At the PET-OMat-S (machine-learned potential) level, Sc5AlGaN7 [R3m, No. 160] shows an average volume per atom of 10.8 Å³/atom.
At the r2SCAN+rVV10 level, BaLi4Bi2 [R-3m, No. 166] shows an average volume per atom of 26.0 Å³/atom.
At the PBEsol level, IrCo8 [I4/mmm] (at 16 GPa) shows an average volume per atom of 10.2 Å³/atom.
According to r²SCAN, NbCo4Pt [F-43m, No. 216] (biaxially strained by +1.5% in the (001) plane) (remark: doubtful) has an average volume per atom of 12.8 Å³/atom.
At the PBEsol level, SrTiN2O8 [C2/c] (-2.4% biaxial strain in the (100) plane) shows an average volume per atom of 11.1 Å³/atom.
At the r²SCAN level, PbSnS3 [Pm-3m, No. 221] (P = 12 GPa) shows an average volume per atom of 21.5 Å³/atom.
According to r²SCAN, MgNi2Ga [Fm-3m, No. 225] has an average volume per atom of 12.5 Å³/atom.
At the r2SCAN+rVV10 level, CrCu3 [I4/mmm, No. 139] shows an average volume per atom of 12.2 Å³/atom.
According to HSE06+D3, C5FeO5 [C2/c, No. 15] (P = 1.5 GPa) has an average volume per atom of 14.2 Å³/atom. Experiment gives C5FeO5 (C2/c) at ambient pressure a volume of 16.01 Å³/atom (diffraction).
According to optPBE-vdW, InGa2AlSb4 [Aem2, No. 39] has an average volume per atom of 32.0 Å³/atom.
According to r²SCAN, Hf3ZrAs4O2 [Amm2, No. 38] has an average volume per atom of 27.6 Å³/atom.
According to r2SCAN+rVV10, CoAlCl6 [C2, No. 5] has an average volume per atom of 20.8 Å³/atom.
According to SOGGA11, delafossite AgAlO2 [R-3m] (-0.8% uniaxial strain along [1-100]) has an average volume per atom of 11.2 Å³/atom. As measured, unstrained AgAlO2 (P63/mmc) has a volume of 11.09 Å³/atom (diffraction).
At the SevenNet-l3i5 (machine-learned potential) level, Ca2Ir4LiSi3 [P-4m2] shows an average volume per atom of 17.0 Å³/atom.
At the r²SCAN level, ScCoCuSn [F-43m, No. 216] shows an average volume per atom of 15.3 Å³/atom.
At the SevenNet-l3i5+D3(BJ) (machine-learned potential) level, CdAs2 [I4122, No. 98] (biaxially strained by -1% in the (110) plane) shows an average volume per atom of 24.6 Å³/atom.